Simulation summary

Crystal	Symmetry	Case	Theory	Calculated smallest valence-to-conduction band gap at the same k-point [eV]	experiment
ZnSiS3	R-3	-	optPBE-vdW	1.932	-
K2PtAs2	Cmcm	at the lattice parameters of K2PtP2	r2SCAN+SOC	0.376	-
Ti3S5Se	P3m1	-	HSE06+D3(BJ)	1.361	-
ZnBi2F8	C2/m	-	GGA-PBEsol	4.604	-
K2N3Br	P4/mbm	-	GGA-PBEsol	3.824	-
Li2SnS3	Imm2	-	r²SCAN	2.085	Li2SnS3 (C2/c): band gap 2.38 eV
Al2BAs3	P3m1	under 3 GPa pressure	HSE06	1.339	-
B2PAs	P-4m2	at 16 GPa	GFN1-xTB (tight binding)	1.431	-
FrLuS2	P6_3/mmc	at the lattice parameters of FrLuSe2	HLE16	3.471	-
Cs2AgRhF6	Fm-3m	-	PBE0	4.394	-
CsRb5Au2Br4	C2/m	-1% biaxial strain parallel to (001)	HSE06	3.764	-
CdHgZnS3	Imm2	-	HSE06	1.686	-
AgCuZnSiSe4	I-4	-	HSE06	1.890	-
AgInSe2	P-4m2	at the lattice parameters of AgGaSe2	TASK	1.018	unstrained AgInSe2 (chalcopyrite, I-42d): band gap 1.24 eV
MgCdZn2Te4	R3m	-	r²SCAN	1.412	-
CdIn2SiO6	R-3	-	HSE06	3.105	-